DFT results

We ran HSE06@PBE on Cd$_5$ZnSSe$_5$ in Cm, monoclinic (under uniaxial strain of +2.4% in the [010] direction) and found that its calculated band gap is 1.43 eV.
We ran r2SCAN+rVV10 on Sr2CrSnO6 in Fm-3m and found that its calculated band gap is 0.00 eV.
When InGaAlSb$_3$ in Imm2, orthorhombic (under uniaxial strain of -1% in the [001] direction) is calculated with DFT-PBE, the calculated band gap is 0.31 eV.
When Al$_8$Te$_2$Se$_3$S$_3$ in P3m1, trigonal is calculated with HSEsol, the calculated band gap is 1.09 eV.
We ran DFT-PBE on Lu$_2$Ni$_3$Si$_5$ in Ibam, orthorhombic (under uniaxial strain of -1% in the [010] direction) and found that its calculated band gap is 0.00 eV.
We ran DFT (LDA) on HfPtS$_4$ in P2/m, monoclinic (biaxially strained by +1.5% in the (100) plane) and found that its calculated band gap is 0.47 eV.
When Ba$_2$InVO$_6$ in P4/mmm, tetragonal (at the lattice parameters of Ba$_2$InNbO$_6$) is calculated with DFT-r2SCAN, the calculated band gap is 0.00 eV.
When unstrained BiSCl (Pnma) is measured, the band gap is 1.89 eV (experimental value quoted from Springer Materials). We ran PBE0@PBE on demicheleite-(Cl) (BiSCl) (biaxially strained by +3% in the (001) plane) and found that its calculated band gap is 3.02 eV.
When H2PbAlO2F3 in P-1 (+2.4% biaxial strain in the (001) plane) is calculated with HSE06@PBE, the calculated band gap is 5.88 eV.
We ran optB88-vdW on Al$_3$B$_5$N$_4$P$_4$ in Cm, monoclinic and found that its calculated band gap is 0.00 eV.
When Na$_2$SiO$_3$ in Cmc2$_1$, orthorhombic is calculated with HSE06@PBE, the calculated band gap is 5.68 eV.
In experiments on Cs2SnBrI5 (alloy, Fm-3m), the band gap is 1.38 eV (film, optical absorption edge). We ran DFT-PBEsol on Cs$_2$SnBrI$_5$ in I4mm, tetragonal (remark: doubtful: the gap is so narrow that the bands may be crossed or inverted) and found that its calculated band gap is 0.02 eV.
We ran DFT-PBE on a 2D sheet of Mg$_3$CuCl$_8$ (biaxial in-plane strain ε = +1.6%) and found that its calculated band gap is 0.00 eV.
Experimentally, unstrained SiC (3C, F-43m) has a band gap of 2.36 eV (approximate). We ran PBE0 on 3C-SiC (biaxially strained by +0.5% in the (001) plane) and found that its calculated band gap is 2.89 eV.
We ran WC on Li$_4$Co$_3$OF$_8$ in Cm, monoclinic (biaxially strained by -2% in the (100) plane) (remark: doubtful: the gap is so narrow that the bands may be crossed or inverted) and found that its calculated band gap is 0.14 eV.
Measurements on unstrained PbBr2 (Pnma) find an optical gap of 3.97 eV (8 K, polarized reflectance). When PbBr$_2$ in Cmce, orthorhombic (biaxially strained by -0.5% in the (001) plane) is calculated with r2SCAN+rVV10, the calculated band gap is 2.88 eV.
We ran RPBE on a 2D sheet of Sn$_2$SO (biaxial in-plane strain ε = -1%) and found that its calculated band gap is 1.47 eV.
We ran HSE06@PBE on GeSi$_2$N$_4$ in Pm, monoclinic (under uniaxial strain of +1% in the [100] direction) and found that its calculated band gap is 4.96 eV.
When a 2D sheet of AlTaSe$_2$Te$_2$ (uniaxial strain ε$_{xx}$ = -3%, x ∥ shortest lattice vector) is calculated with DFT-PBEsol, the calculated band gap is 0.00 eV.
When TaNbCN in P3m1, trigonal (biaxially strained by -2.4% in the (10$\bar{1}$0) plane) is calculated with DFT-PBEsol, the calculated band gap is 0.00 eV.
We ran DFT (LDA) on Li$_4$AgCuBi$_2$ in R3m, rhombohedral and found that its calculated band gap is 0.00 eV.
When In0.5Al0.5N (alloy, wurtzite, P63mc) is measured, the optical gap is 2.56 eV (film, sputtered on sapphire, degenerate n-type 10^20-10^21 cm-3, Burstein-Moss shifted). When ordered In$_{0.5}$Al$_{0.5}$N in P3m1, trigonal is calculated with GW (G0W0@PBE), the calculated band gap is 2.04 eV.
We ran DFT-HSE06 on Hf2ZrTiO8 in P-42m (+1.5% biaxial strain in the (001) plane, other dimensions held) and found that its calculated band gap is 5.12 eV.
When Ti2P2As3I3 in Cm (-3% uniaxial strain along [010]) is calculated with DFT-PBE, the calculated band gap is 0.00 eV.